Simulation summary

* (100) TiIrAl2 surface (I-4m2, #119), 5.8-Å-thick slab: MS-B86bl work function φ 4.17 eV
* Cu2SnTe3 (Cm, #8): DFT (r2SCAN) length of lattice vector a 7.483 Å, unit cell dimension b 12.98 Å, c 4.363 Å
* BaLaZnNbO6 (P1, #1), fluorine substituting for oxygen (site 3 of 6), site fraction 1/24: DFT (r2SCAN) (remark: doubtful: the cells may differ in a second way, such as a distortion that only some of them made, so their differences needn't come from the stated change) computed largest E_g near the Fermi energy 3.089 eV, computed energy gap between occupied and unoccupied states 0.525 eV
* TaIr2Co (Ama2): r²SCAN+rVV10 mean density of states in a window of roughly ±0.4 eV centred on E_F 0.564 states/eV per atom
* Li2UBr6 (C2/m): DFT (PBEsol) volume 28.8 Å³ per atom
* (111) Ti6Ga2C surface (Fm-3m, #225), 4.7-Å-thick slab: PBEsol+SOC work function φ 4.23 eV
* (010) V2Ti2O7 surface (C2/m, #12), 12.8-Å-thick slab: DFT (PBEsol) magnetization M 0.36 μB/atom
* HgTe (P3_221, #154): BEEF-vdW computed largest E_g near the Fermi energy 0.783 eV, computed energy gap between occupied and unoccupied states 0.783 eV; vs observed: HgTe (F-43m): band gap = 0 eV (a semimetal, at an unstated temperature)
* (10-10) TiTaAl surface (P6_3/mmc, #194), 15.8-Å-thick slab: DFT (LDA) mean density of states in a window of roughly ±0.2 eV centred on E_F 0.701 states/eV per atom
* ordered Sn0.25Ge0.75 (Pmm2, #25), neutral tin vacancy defect, 32-atom supercell, Sn-rich conditions: hybrid DFT (HSE06) (remark: doubtful: it includes the strain energy of another functional's geometry) E_form 2.49 eV
* RuIr2Co2 (R-3m), (10-11) surface, 9.1 Å film: BEEF-vdW work function φ 5.09 eV
* (001) Mg3PdIn surface (C2/m, #12), 8.7-Å-thick slab: DFT (r2SCAN) (remark: doubtful) mean density of states in a window of roughly ±0.2 eV centred on E_F 0.538 states/eV per atom
* SnPtTe3S (P1, #1): rev-vdW-DF2 enthalpy of formation -0.28 eV/atom
* Zr6CI12 (R-3, #148), tellurium substituting for iodine (3-fold site), site fraction 1/24: DFT (r2SCAN) substitution energy 0.40 eV
* VIr2Te4Se2 (Cm, #8): SevenNet-0 (machine-learned potential) polycrystalline shear wave velocity 1.407 km/s, θ_D^el 164.2 K
* (110) Ca2Ta2O7 surface (C2/m, #12), 16.3-Å-thick slab: hybrid DFT (HSE06) computed smallest direct gap 5.700 eV